Simulation summary

W2CGe (space group P63/mmc); GGA-PBEsol; cell volume per atom 13.2 Å³ per atom
AgFeO2 (space group Cmcm), +2% uniaxial strain along [100]; GGA-PBE; lattice parameter a 3.080 Å; b-axis length 5.349 Å; lattice parameter c 12.43 Å; mass per unit volume 6.348 g/cm³; mean distance to the closest neighbouring atom 2.055 Å; smallest first-neighbour distance of oxygen 2.040 Å; vs measured: unstrained AgFeO2 (delafossite, R-3m): density = 6.39 g/cm³ (single crystal, Berman balance in toluene)
cubic CsPbF3 (space group Pm-3m); GGA-PBE; isotropic Poisson ratio (VRH) 0.315; polycrystalline P-wave velocity 3.312 km/s; aggregate shear-wave velocity V_S 1.722 km/s; Debye characteristic temperature from elastic data 200.1 K
L10 NiFe (space group P4/mmm); EAM (force field); cell volume per atom 11.3 Å³ per atom; vs measured: volume = 11.49 Å³/atom (diffraction)
cubic AuAg2Sn (space group Fm-3m); GGA-PBE; density of states N(E) averaged over approximately E_F ± 0.2 eV 0.296 states/eV per atom; average electron speed at the Fermi level 10.84 10⁵ m/s
monoclinic ordered Mg0.5Hg0.5Se0.75Te0.25 (space group Cm); GGA-PBE; ⟨d⟩ from the Hg site to its 4 NNs 2.752 Å
rhombohedral Pt2Te3 (space group R-3m); r2SCAN meta-GGA; density of states N(E) averaged over approximately E_F ± 0.2 eV 0.261 states/eV per atom
monoclinic YGaO3 (space group C2/m); GGA-PBEsol; cell volume per atom 13.1 Å³ per atom